CaPtSi3 (I4mm): theory against experiment

Debye temperature. Calculations give 364 K with r2SCAN. Experiment gives 370 K (polycrystal, calorimetric, T^3 term of low-temperature specific heat).

Superconducting temperature. Calculations give 0.8 K with PBEsol + spin-orbit coupling, by McMillan's formula, 0.9 K with anisotropic Eliashberg theory in PBEsol, 1.7 K with isotropic Eliashberg theory in r2SCAN, 1.7 K with r2SCAN, 0.9 K with isotropic Eliashberg theory in PBEsol, 2 K with r2SCAN, by Allen and Dynes formula, 2 K with r2SCAN, by McMillan's formula, 0.64 K with PBEsol + spin-orbit coupling, 1.8 K with anisotropic Eliashberg theory in r2SCAN and 0.81 K with PBEsol + spin-orbit coupling, by Allen and Dynes formula. Measurements give 2.3 K (from the heat capacity's onset, on a polycrystal with impurity phases).

Band gap. Calculations give 0.00 eV with r2SCAN, 0.00 eV with MS0, 0.00 eV with LDA, 0.00 eV with r2SCAN+SOC, 0.00 eV with PBE, 0.00 eV with optB86b-vdW, 0.00 eV with PBEsol and 0.00 eV with HSE06. Measurements give 0 eV (a metal, no gap).

Lattice constant c. Calculations give 9.846 Å with r2SCAN. Measurements give 9.88 Å (298 K, powder X-ray diffraction) and 9.811 Å (tetragonal, noncentrosymmetric CeRhSi3 type, 100 K, synchrotron powder XRD).

Lattice constant a. Calculations give 4.225 Å with r2SCAN. Measurements give 4.199 Å (tetragonal, noncentrosymmetric CeRhSi3 type, 100 K, synchrotron powder XRD).